Computed values

GaAlO3 (R3m), -0.5% biaxial strain in the (0001) plane by PBE+D3(BJ) -> V/N 10.4 Å³/atom
MoW₂N₃ (P-6m2) by PET-MAD-S 1.6 (machine-learned potential) -> V/N 10.1 Å³/atom
B2 RuAl (Pm-3m) by PBEsol -> V/N 13.2 Å³/atom; vs lab value: volume 13.39 Å³/atom (diffraction)
AlLiSi (F-43m) by PBEsol+D3 -> V/N 17.0 Å³/atom; vs lab value: volume 17.38 Å³/atom (diffraction)
LaAg (Pm-3m) by PET-MAD-S 1.6 (machine-learned potential) -> V/N 27.3 Å³/atom; vs lab value: volume 26.58 Å³/atom (diffraction)
Cu₃Ni (P-6m2) by PBEsol -> V/N 11.0 Å³/atom
nickeline (nickel arsenide), uniaxial strain ∥ [0001]: -1.5% by CHGNet 0.3.0 (machine-learned potential) -> V/N 14.3 Å³/atom; vs lab value: unstrained NiAs (P63/mmc): volume 14.07 Å³/atom (diffraction)
AlCuAg (P3m1) by EAM (force field) -> V/N 15.4 Å³/atom